DFT results

EuCo9In2 (space group P4/mbm) / PBE+U / volume 14.1 Å³/atom
tetragonal Fe2B (space group I4/mcm) / DFT-PBE / volume 9.0 Å³/atom [measured: volume 9.24 Å³/atom (diffraction)]
Pd3AgCuIn (space group P-6m2), at p = 2.5 GPa / PET-OMat-S (machine-learned potential) / volume 15.9 Å³/atom
HfWCo2 (space group P4/mmm) / DFT-PBEsol / volume 13.7 Å³/atom
ordered Zr0.5Ti0.5O2 (space group Cm), uniaxially strained by +1.6% along [010] / DFT-PBEsol / volume 13.4 Å³/atom
GaAlS3 (space group C2/m) / SevenNet-0 (machine-learned potential) / volume 19.3 Å³/atom
PbGa4 (space group P4/nbm) / AM05 / volume 21.4 Å³/atom
HfSn3O8 (space group P-42m), at 6 GPa / PET-OMAD-S (machine-learned potential) / volume 10.9 Å³/atom